Computed values

* Sr2CrReO6 (Fm-3m), -3.6% biaxial strain in the (111) plane: SevenNet-0 (machine-learned potential) volume per atom 12.0 Å3/atom
* anhydrite (calcium sulfate), ε_biax = -2.4% in the (001) plane: DFT (PBEsol) volume per atom 12.1 Å3/atom [observed: unstrained CaSO4 (Cmcm): volume 12.73 Å³/atom (diffraction)]